Calculated properties

## Nb2VAu (Ama2, orthorhombic), lattice parameters set to Nb2VRh values
DFT (r2SCAN) results
magnetic moment: 0.32 Bohr magnetons per atom

## CoPt2 (Immm), on the lattice of RhPt2
r2SCAN+rVV10 results
density of electronic states g(E) within roughly 0.2 eV on either side of the Fermi level: 0.711 states/eV per atom
average Fermi velocity: 4.552 10⁵ m/s
spin polarisation near the Fermi level: -32.76 %
highest spin magnetic moment among all atomic sites: 2.254 μB

## Ba2CdF6 (P-3m1), on the lattice of Ba2MgF6
DFT-PBEsol results
calculated energy band gap: 5.37 eV

## MgCu2HfTe4 (I-42m)
PET-OMat-S (machine-learned potential) results
bulk modulus: 45 GPa

## Ga7As4Sb3 (R3m)
hybrid DFT (HSE06) results
V/N: 25.5 A^3/atom

## BiSbAlS4Br (Cm)
rVV10 results
lowest q = 0 optical phonon frequency ν_opt (minus sign if imaginary): 48.92 cm⁻¹

## In2NAs (P3m1, trigonal), (10-10) biaxial strain, ε_∥ = +3%, ε_⊥ = 0
DFT-PBEsol results
ρ(300 K): 57.5 μΩ cm

## Ba2HfPtO6 (Fm-3m)
r2SCAN-L results
V/N: 13.8 A^3/atom

## KRhS2 (P-3m1, trigonal)
DFT-PBEsol results
V/N: 19.7 A^3/atom

## B3P2Sb (P-4m2, tetragonal)
hybrid DFT (HSE06) results
lowest q = 0 optical phonon frequency ν_opt (minus sign if imaginary): 106.9 cm⁻¹

## Mg2CdZnS4 (P-42m, tetragonal)
r2SCAN+D3(BJ)-ATM results
calculated energy band gap: 2.96 eV

## Sr6Te5Se (C2/m, monoclinic)
hybrid DFT (HSE06) results
V/N: 36.4 A^3/atom

## SnZn3Se3Te (R3m)
PET-MAD-S 1.6 (machine-learned potential) results
remark: without LO-TO splitting
ω_max(Γ): 215 cm⁻¹

## CdZn2S3 (I-4m2, tetragonal), +2.25% biaxial strain parallel to (001)
AM05+U results
m_e*: 0.16 m₀

## WCoPt (Imm2, orthorhombic), -2% axial strain in the [010] direction
PET-OMat-S (machine-learned potential) results
energy relative to the unstrained structure: 2.463 meV/atom
longitudinal stress in uniaxial tension (+) or compression (−): -2.773 GPa

## AlB2-type TiB2 (P6/mmm)
DFT-PBEsol results
ΔH_f: -1.13 eV atom⁻¹
lab value: formation enthalpy = -292.6 kJ/mol (298 K)

## Zr2AgSi (P4/mmm, tetragonal)
OFR2 results
density of electronic states g(E) within roughly 0.2 eV on either side of the Fermi level: 0.753 states/eV per atom
average Fermi velocity: 3.799 10⁵ m/s

## YCo2Zn (R3m)
hybrid DFT (HSE06) results
magnetic moment: 0.76 Bohr magnetons per atom

## manganese aluminium boride MAB phase (Cmmm, orthorhombic), +2% biaxial strain parallel to (001)
BEEF-vdW results
density of electronic states g(E) within roughly 0.2 eV on either side of the Fermi level: 0.500 states/eV per atom
spin polarisation near the Fermi level: 23.95 %
highest spin magnetic moment among all atomic sites: 0.467 μB
energy relative to the unstrained structure: 11.41 meV/atom
mean biaxial stress (tension positive): 9.766 GPa
lab value: unstrained Mn2AlB2 (Cmmm): ordered moment = 0.71 μB (for Mn, 1.6 K, neutron powder diffraction)

## hcp aluminium (P63/mmc, hexagonal), +0.8% axial strain in the [0001] direction
DFT (r2SCAN) results
V/N: 16.1 A^3/atom
lab value: unstrained Al (Fm-3m): volume = 16.60 Å³/atom (diffraction)

## In2Al2PAs3 (Cm, monoclinic)
hybrid DFT (HSE06) results
V/N: 24.8 A^3/atom

## SrAuPdSi2 (I-4m2, tetragonal)
DFT-PBEsol results
ρ(300 K): 20.3 μΩ cm

## YGaN2 (P2/m, monoclinic)
hybrid DFT (HSE06) results
elastic Debye temperature θ_D: 529.8 K

## SrB2C2 (I4/mcm, tetragonal)
SG4 results
V/N: 11.6 A^3/atom